Computed values

Task: estimate the rVV10 result for orthorhombic LiInS<sub>2</sub>.
Answer: volume 23.1 Å³/atom
Experiment gives LiInS2 (Pna21) a volume of 22.43 Å³/atom (diffraction).

Q: What does MACE-MPA-0 (a learned potential that was trained on PBE), at its own relaxed structure and not DFT's give for B20 RuGe?
A: The volume is 14.6 Å³/atom.

Q: What does r2SCANh give for α-SrSiO<sub>3</sub>?
A: The volume is 14.8 Å³/atom.
When it is measured, the volume is 14.92 Å³/atom (293 K, diffraction).

Task: estimate the r2SCAN0 result for monoclinic TaCl<sub>4</sub> (#12).
Answer: volume 26.2 Å³/atom
In experiments on it, the volume is 24.57 Å³/atom (diffraction).

Q: What does vdW-DF-cx give for A15 Mo<sub>3</sub>Ga?
A: The volume is 14.9 Å³/atom.
When Mo3Ga (Pm-3n) is measured, the volume is 15.11 Å³/atom (300 K, diffraction).

Task: estimate the revPBE result for tetragonal Ba<sub>2</sub>ZrS<sub>4</sub> (#139).
Answer: volume 28.8 Å³/atom

Q: What does r2SCAN give for OsAl2 (I4/mmm)?
A: The volume is 13.8 Å³/atom.

Task: estimate the MS2 result for Ti4O7 (P-1).
Answer: volume 10.6 Å³/atom
When Ti4O7 (P-1) is measured, the volume is 10.56 Å³/atom (diffraction).

Task: estimate the HSE06+D3 result for calcite-type manganese(II) carbonate (remark: D3 may have made this false).
Answer: volume 10.1 Å³/atom
As measured, it has a volume of 10.29 Å³/atom (295 K, diffraction).

Q: What does optB88-vdW give for ZrSe3 (P21/m)?
A: The volume is 24.4 Å³/atom.
Experimentally, it has a volume of 23.89 Å³/atom (diffraction).

Task: estimate the PBE+D3 result for L12 PdAu<sub>3</sub> (#221).
Answer: volume 16.6 Å³/atom

Q: What does B3LYP give for tetragonal Th<sub>3</sub>Si<sub>2</sub> (#127)?
A: The volume is 26.8 Å³/atom.
When Th3Si2 (P4/mbm) is measured, the volume is 25.50 Å³/atom (diffraction).